Calculated properties

When a sheet of CuSnO2 [P4mm] (4 layers) is calculated with rev-vdW-DF2 (remark: doubtful), the electronic DOS in a window of about ±0.2 eV centered on the Fermi energy is 0.331 states/eV per atom.
We ran r2SCAN on a neutral vacant Bi site (site 2 of 2) in GeBi4Te7 [P-3m1] (36-atom cell) (remark: doubtful: the moment doesn't fit the electron count, so bands are partly filled on this k-mesh) and found that its M_tot per cell is 2.555 μ_B and its largest atomic spin magnetic moment is 0.275 μ_B.
When a (100) film of MgZn (about 8 Å thick ({11-20} on the underlying hexagonal axes), with Cd for the outermost Mg) is calculated with PBE, the mean distance to the closest neighbouring atom is 2.761 Å, the thickness between the outermost atoms is 6.128 Å and the minimum distance d_min from a substitution site to any atom in the rest of the slab is 2.783 Å.
When the (100) surface plane of GaAl4As5 [Imm2] (6.0 Å film) is calculated with LDA, the EA is 5.25 eV.
When a neutral As-on-Nb antisite defect in niobium diarsenide [C2/m] (36-atom cell) is calculated with PBE, the average displacement of first-nearest-neighbor atoms away from the defect site is 0.081 Å and the maximum host-atom displacement Δr_max is 0.175 Å.
When a Li-for-Na substitution in NaNbS2 [P63/mmc] (1 in 8) is calculated with PET-OMat-S (machine-learned potential), the ΔE_sub is -0.17 eV.
We ran SevenNet-l3i5+D3(BJ) (machine-learned potential) on CdInAlO4 [R3m] and found that its stiffness matrix element C44 is 18.96 GPa, its polycrystalline Poisson's ratio ν (Hill average) is 0.398, its polycrystalline P-wave velocity is 5.798 km s⁻¹, its transverse elastic wave velocity in the polycrystal is 2.390 km s⁻¹ and its Debye temperature ΘD from the average sound velocity is 347.2 K.
We ran PBEsol on Ba substituting for Sr in SrCuO2 [Cmcm] (1 in 8) (remark: doubtful) and found that its ΔE_sub is 0.39 eV.
As measured, bulk MgSiO3 (enstatite, Pbca) has a band gap of 8.8 eV (300 K, normal-incidence specular reflectance). When the (0001) surface of akimotoite (MgSiO3) [R-3] (18.3 Å film) is calculated with HSE06@PBE, the calculated bandgap is 5.41 eV.
Measurements on bulk TaNO (P21/c) find a band gap of 2.4 eV. We ran SCAN on the (001) surface plane of baddeleyite-type TaNO (5.1 Å film) and found that its calculated bandgap is 2.22 eV.
Experimentally, GeS (Pnma) has a band gap of 1.6 eV (nanostructure, 60 layers, absorption edge). When a 2D sheet of alpha-germanium monosulfide (2 layers) is calculated with HSE06@PBE, the calculated bandgap is 2.27 eV.
We ran HSE06@PBE on In3Ga4P5As2 [Cm] and found that its calculated maximum gap around the Fermi energy is 1.424 eV and its calculated E_LUMO − E_HOMO is 1.424 eV.